Ti4MnAg3 in P4/mmm was studied in r2SCAN+rVV10, where its magnetic moment equals 0.3 μB/atom.
LaLuP2 in R-3m was studied in r2SCAN meta-GGA, where its calculated band gap equals 0.0 eV.
Rb2SbSeCl5 in I4mm (under +2.25% shear between [110] and [001]) was studied in BEEF-vdW, where its energy relative to the unstrained cell equals 0.379 meV/atom and its shear stress equals 0.163 GPa.
1T-VS2 was studied in rev-vdW-DF2, where its density of states within about 0.2 eV of the Fermi level equals 0.726 states/eV per atom and its mean Fermi velocity equals 3.165 10⁵ m/s.
C32H22O2 in P21/c (pressure: 2 GPa) was studied in PBEsol+D3(BJ), where its hole mass (harmonic mean over directions) equals 0.719 m_e.
CsCl-type CsBr (-0.8% equibiaxial strain in (110)) was studied in DFT-LDA, where its calculated smallest direct gap equals 4.484 eV. Experimentally, unstrained CsBr (Pm-3m) has a band gap of 7.3 eV.
ZrTa2C3 in I4/mmm (-2.4% uniaxial strain parallel to [100]) was studied in SevenNet-0 (machine-learned potential), where its energy relative to the unstrained cell equals 6.582 meV/atom and its uniaxial stress, positive in tension equals -7.399 GPa.
Within PET-OMat-S+D3(BJ) (machine-learned potential), C3H12AlN in R3m (at 2 GPa) is found to have a volume of 8 Å³/atom.
Within r2SCAN meta-GGA, In2NP in P4/nmm (pressure: 2 GPa) is found to have a calculated band gap of 0.0 eV.
Within PET-MAD-S 1.6 (machine-learned potential), AgCu2SbS4 in I-42m is found to have a formation energy of -0.3 eV/atom.
MgPb3Sn2Se6 in P3m1 (+2% uniaxial strain along [11-20], other dimensions held) was studied in r2SCAN meta-GGA, where its energy relative to the unstrained cell equals 2.886 meV/atom and its uniaxial stress, positive in tension equals 1.666 GPa.
Within DFT (PBEsol), TaW2Ti4Cr2 in C2/m is found to have a formation energy of 0.0 eV/atom.
SiBi4Te7 in P-3m1 (pressure: 8 GPa) was studied in r2SCAN+rVV10, where its lattice constant a equals 4.157 Å, its lattice constant c equals 22.91 Å, its density equals 8.510 g/cm³, its mean distance to the nearest neighbour equals 2.959 Å, its shortest distance from Si to its first shell of neighbours equals 2.823 Å and its longest distance from Si to its first shell of neighbours equals 2.823 Å.
α-quartz SiO2 (under +3% shear between [0001] and [11-20]) was studied in MACE-MPA-0 (machine-learned potential), where its energy relative to the unstrained cell equals 1.966 meV/atom and its shear stress equals 1.564 GPa.
Within HISS, GaB2NP2 in P3m1 is found to have a bulk modulus of 186 GPa.
Within DFT (PBEsol), In2GaS in Cmcm (-2% equibiaxial strain in (010)) is found to have a volume of 21 Å³/atom.
K2NaTa3O9 in P-3m1 was studied in HSE06 hybrid DFT, where its calculated smallest direct gap equals 3.797 eV.
Within DFT (PBEsol), Ga2SbAs in Cm is found to have a density of states within about 0.4 eV of the Fermi level of 0.059 states/eV per atom.
Within DFT-LDA, IrNiCuAl in Pmmm is found to have a formation energy of -0.4 eV/atom.
Within r2SCAN meta-GGA, Ti3O in R32 (at 4 GPa) is found to have a lattice constant a of 5.097 Å, a lattice constant c of 28.41 Å, a density of 4.975 g/cm³, a mean distance to the nearest neighbour of 2.057 Å, a shortest distance from O to its first shell of neighbours of 2.056 Å and a longest distance from O to its first shell of neighbours of 2.061 Å.
Within rev-vdW-DF2, SbB3N4 in Cm (on the lattice of AlB3N4) is found to have a calculated band gap of 0.4 eV.
Within rev-vdW-DF2, NbMo2Pt2Al4 in C222 (pressure: 4 GPa) is found to have a density of states within about 0.2 eV of the Fermi level of 0.771 states/eV per atom.
Within DFT (PBEsol), InGa4P2As3 in Imm2 (-3% uniaxial strain parallel to [010]) is found to have a volume of 22 Å³/atom.
Ag2ZnGeSe4 in Pmn21 was studied in HSE06 hybrid DFT, where its volume equals 25 Å³/atom.
Within HSE06 hybrid DFT, Nb3W2Mo3 in Immm (-2% equibiaxial strain in (001)) is found to have a density of states within about 0.2 eV of the Fermi level of 0.412 states/eV per atom, an energy relative to the unstrained cell of 18.91 meV/atom and a mean in-plane stress, positive in tension of -9.584 GPa.
Within DFT-LDA, rhombohedral LaNiO3 (+2.4% uniaxial strain parallel to [1-100]) (remark: doubtful: the average over energy may be far from the value at the Fermi level itself, and can even change the other way) is found to have a density of states within about 0.2 eV of the Fermi level of 0.389 states/eV per atom.
Within PET-OMat-S (machine-learned potential), In4GaP3As2 in Imm2 is found to have a formation energy of -0.2 eV/atom.
Within vdW-DF2, Cd2Sn2ZnSe5 in R3m (pressure: 4.5 GPa) is found to have a volume of 25 Å³/atom.
Sr2SnO4 in I4/mmm (pressure: 15 GPa) was studied in DFT-LDA, where its calculated band gap equals 3.7 eV. In experiments on Sr2SnO4 (Cmce) at ambient pressure, the optical gap is 4.6 eV (roughly, at an unstated temperature, by optical absorption).
Within r2SCAN+rVV10, MoReS4 in P-6m2 (at 1.5 GPa) is found to have a lattice constant a of 3.186 Å, a lattice constant c of 11.97 Å, a density of 6.478 g/cm³, a mean distance to the nearest neighbour of 2.396 Å, a shortest distance from S to its first shell of neighbours of 2.386 Å and a longest distance from S to its first shell of neighbours of 2.406 Å.
Within r2SCAN meta-GGA, Cd6Si2NF in Fm-3m is found to have a formation energy of 0.3 eV/atom.
Within Tersoff (force field), wurtzite ZnO in P63mc is found to have a volume of 12 Å³/atom. In experiments on it, the volume is 11.90 Å³/atom (293 K, diffraction).